With r2SCAN+D3(BJ), we obtain for Ga5AlN5P [P3m1] (at 8 GPa) a calculated band gap of 0.0 eV.
With WC, we obtain for SnHfSi2O8 [Pmmm, no. 47] a calculated band gap of 1.7 eV.
Calculations on L12 Pt3Zn with PW91 yield a calculated band gap of 0.0 eV.
Calculations on Hf2ZrNbN4 [Cmmm] (-4.5% uniaxial strain along [001]) with DFT (PBEsol) yield a calculated band gap of 0.0 eV.
Calculations on AlB2N3 [C2/m, no. 12] with rev-vdW-DF2 yield a calculated band gap of 2.9 eV.
With optB88-vdW, we obtain for CdCO3 [R-3c, no. 167] (at the lattice parameters of ZnCO3) a calculated band gap of 3.7 eV.
Calculations on ordered GaP0.5Sb0.5 [P-4m2, no. 115] with DFT (LDA) yield a calculated band gap of 0.2 eV.
With RPBE, we obtain for GaIn2As3 [Cmcm, no. 63] (under an applied pressure of 6 GPa) a calculated band gap of 0.0 eV.
Calculations on BiSb3Te6 [Cm] (+2% biaxial strain in the (100) plane) with PBE+D3(BJ) yield a calculated band gap of 0.0 eV. Measurements on unstrained BiSb3Te6 (alloy, R-3m) find a band gap of 0.17 eV (FTIR absorption edge).
With DFT (PBEsol), we obtain for Ge2BiSbS5 [Cm] a calculated band gap of 0.2 eV.
With r2SCAN+rVV10, we obtain for H2MnO2 [C2/m] a calculated band gap of 1.6 eV.
Calculations on HfC [P63mc] (started as P63mc (form 1)) with WC yield a calculated band gap of 0.7 eV.
With HSEsol, we obtain for ordered In1.5Ga0.5O3 [R3, no. 146] a calculated band gap of 2.9 eV.
With DFT (PBE), we obtain for HfZr2CrN4 [P4mm, no. 99] (remark: not the ground state) a calculated band gap of 0.0 eV.
With DFT (PBEsol), we obtain for Ti4Hf4CN7 [Amm2, no. 38] (under an applied pressure of 5 GPa) a calculated band gap of 0.0 eV.
With DFT (LDA), we obtain for Cd3Al [P4/mmm, no. 123] (at the lattice parameters of Ga3Al) a calculated band gap of 0.0 eV.